Calculated properties

With DFT-PBE, we obtain for hcp Zn (+2% uniaxial strain along [0001]) a cell volume per atom of 16 Å³ per atom. Measurements on unstrained Zn (P63/mmc) find a volume of 15.21 Å³/atom (diffraction).
With DFT-PBEsol, we obtain for beta-Cu2P2O7 (at 12 GPa) a cell volume per atom of 10 Å³ per atom. Experiment gives Cu2P2O7 (C2/m) at ambient pressure a volume of 10.91 Å³/atom (diffraction).
With DFT-PBE, we obtain for orthorhombic W2AlN3 [Immm, #71] (at 12 GPa) a cell volume per atom of 9 Å³ per atom.
Calculations on cubic InCoF4 [P-43m, #215] with DFT-PBEsol yield a cell volume per atom of 17 Å³ per atom.
With MACE-MPA-0 (machine-learned potential), we obtain for Ba2BiNbO6 [Amm2] (at 5 GPa) a cell volume per atom of 16 Å³ per atom.
With DFT-PBE, we obtain for trigonal Ag5HgSbO6 [P-31c, #163] a cell volume per atom of 15 Å³ per atom.
Calculations on orthorhombic Co4Pt3Pd [Pmmm, #47] with EAM (force field) yield a cell volume per atom of 13 Å³ per atom.
Calculations on monoclinic PtPd3Ge4 [Pm, #6] (-3% biaxial strain in the (001) plane) with MACE-MPA-0 (machine-learned potential) yield a cell volume per atom of 16 Å³ per atom.
Calculations on cubic LaAlO3 [Pm-3m, #221] (at 9 GPa) with SevenNet-l3i5 (machine-learned potential) yield a cell volume per atom of 11 Å³ per atom. Experiment gives LaAlO3 (Pm-3m) at ambient pressure a volume of 11.08 Å³/atom (diffraction).
With vdW-DF-cx, we obtain for rhombohedral Sb2SeTe2 [R3m, #160] a cell volume per atom of 31 Å³ per atom. In experiments on Sb2SeTe2 (R-3m), the volume is 30.32 Å³/atom (302 K, diffraction).
With DFT-PBEsol, we obtain for trigonal SrZn2As2 [P-3m1, #164] a cell volume per atom of 22 Å³ per atom.
With DFT-PBEsol, we obtain for rhombohedral HfSi6C7 [R3m, #160] a cell volume per atom of 11 Å³ per atom.
With DFT-PBEsol, we obtain for monoclinic Pt3PdGeSi3 [Pm, #6] (-0.5% biaxial strain in the (010) plane) a cell volume per atom of 15 Å³ per atom.
Calculations on hexagonal MgSiN2 [P-6m2, #187] with DFT-PBE yield a cell volume per atom of 10 Å³ per atom.
With CHGNet 0.3.0 (machine-learned potential), we obtain for Co2Ni2PbGe [P3m1] (remark: doubtful: it relaxed to a cell whose proportions differ from the given one's by over 8%) a cell volume per atom of 14 Å³ per atom.
Calculations on wurtzite BeO (+2.4% biaxial strain in the (10-10) plane) with PBE+D3 yield a cell volume per atom of 7 Å³ per atom. As measured, unstrained BeO (P63mc) has a volume of 6.90 Å³/atom (diffraction).